{"compound": "InSbSe3", "space_group": "R3m", "method": "PBE+D4", "remark": "without LO-TO splitting", "highest-frequency Γ mode without LO–TO splitting [cm-1]": 207}
{"compound": "InAlNSb", "space_group": "R3m", "method": "DFT-PBE", "remark": "without LO-TO splitting", "highest-frequency Γ mode without LO–TO splitting [cm-1]": 646}
{"compound": "ordered InTe0.25Se0.5S0.25", "space_group": "No. 6", "method": "PET-OMat-S+D3(BJ) (machine-learned potential)", "remark": "without LO-TO splitting", "highest-frequency Γ mode without LO–TO splitting [cm-1]": 269}
{"compound": "ordered NbAs0.5P0.5", "space_group": "No. 25", "method": "DFT-PBEsol", "remark": "without LO-TO splitting", "highest-frequency Γ mode without LO–TO splitting [cm-1]": 383}
{"compound": "Al6Ni3CoRu2", "space_group": "No. 65", "method": "SevenNet-l3i5 (machine-learned potential)", "remark": "without LO-TO splitting", "highest-frequency Γ mode without LO–TO splitting [cm-1]": 350}
{"compound": "Ga2InSb3", "space_group": "No. 156", "method": "DFT-PBEsol", "remark": "without LO-TO splitting", "highest-frequency Γ mode without LO–TO splitting [cm-1]": 212}
{"compound": "TaTiGe2Si2", "space_group": "No. 5", "method": "PET-OMAD-S (machine-learned potential)", "remark": "without LO-TO splitting", "highest-frequency Γ mode without LO–TO splitting [cm-1]": 367}
{"compound": "BeSnAs2", "space_group": "R3m", "method": "MACE-MPA-0+D3(BJ) (machine-learned potential)", "remark": "without LO-TO splitting", "highest-frequency Γ mode without LO–TO splitting [cm-1]": 425}
{"compound": "Al4CuRu", "space_group": "No. 97", "method": "DFT-PBEsol", "remark": "without LO-TO splitting", "highest-frequency Γ mode without LO–TO splitting [cm-1]": 367}
{"compound": "ZnGeN2 (zinc germanium nitride)", "space_group": "No. 160", "method": "PET-OMat-S+D3(BJ) (machine-learned potential)", "remark": "without LO-TO splitting", "highest-frequency Γ mode without LO–TO splitting [cm-1]": 750, "measured": "ZnGeN2 (Pna21): highest zone-centre phonon = 785.9 cm⁻¹ (single crystal, polarized micro-Raman)"}
{"compound": "FeNiKAs2", "space_group": "No. 119", "method": "MACE-MPA-0 (machine-learned potential)", "remark": "without LO-TO splitting", "highest-frequency Γ mode without LO–TO splitting [cm-1]": 247}
{"compound": "ScIn3Te4", "space_group": "I-42m", "method": "DFT (LDA)", "remark": "without LO-TO splitting", "highest-frequency Γ mode without LO–TO splitting [cm-1]": 228}
{"compound": "TaZrCN", "space_group": "No. 156", "method": "MACE-MPA-0 (machine-learned potential)", "remark": "without LO-TO splitting", "highest-frequency Γ mode without LO–TO splitting [cm-1]": 642}
{"compound": "NiCo5Fe6", "space_group": "No. 65", "method": "PET-OMat-S (machine-learned potential)", "remark": "without LO-TO splitting", "highest-frequency Γ mode without LO–TO splitting [cm-1]": 274}
{"compound": "ordered InP0.5Sb0.5", "space_group": "No. 160", "method": "PW91", "remark": "without LO-TO splitting", "highest-frequency Γ mode without LO–TO splitting [cm-1]": 284}
{"compound": "Bi3Se2S", "space_group": "P-3m1", "method": "DFT-PBEsol", "remark": "without LO-TO splitting", "highest-frequency Γ mode without LO–TO splitting [cm-1]": 194}
{"compound": "ordered Ga0.2Al0.8P0.6As0.4", "space_group": "No. 44", "method": "DFT-PBE", "remark": "without LO-TO splitting", "highest-frequency Γ mode without LO–TO splitting [cm-1]": 426}
{"compound": "YTaO4", "space_group": "P21/c", "method": "DFT-PBE", "remark": "without LO-TO splitting", "highest-frequency Γ mode without LO–TO splitting [cm-1]": 839, "measured": "YTaO4 (M fergusonite (monoclinic)): highest zone-centre phonon = 825 cm⁻¹ (Raman-active modes only, Raman spectroscopy)"}
{"compound": "ordered AlP0.5As0.25Sb0.25", "space_group": "No. 8", "method": "DFT-PBE", "remark": "without LO-TO splitting", "highest-frequency Γ mode without LO–TO splitting [cm-1]": 407}
{"compound": "ordered GaP0.8As0.2", "space_group": "No. 44", "method": "MACE-MPA-0 (machine-learned potential)", "remark": "without LO-TO splitting", "highest-frequency Γ mode without LO–TO splitting [cm-1]": 359}
{"compound": "ZrHfN", "space_group": "No. 65", "method": "SevenNet-0 (machine-learned potential)", "remark": "without LO-TO splitting", "highest-frequency Γ mode without LO–TO splitting [cm-1]": 477}
{"compound": "Pt2SnS2Se4", "space_group": "No. 5", "method": "PET-MAD-S 1.6+D3(BJ) (machine-learned potential)", "remark": "without LO-TO splitting", "highest-frequency Γ mode without LO–TO splitting [cm-1]": 308}
{"compound": "BiSbSTe2", "space_group": "No. 160", "method": "PET-OMAD-S+D3(BJ) (machine-learned potential)", "remark": "without LO-TO splitting", "highest-frequency Γ mode without LO–TO splitting [cm-1]": 208}
{"compound": "BiSnCuAu", "space_group": "No. 156", "method": "PET-OMAD-S (machine-learned potential)", "remark": "without LO-TO splitting", "highest-frequency Γ mode without LO–TO splitting [cm-1]": 193}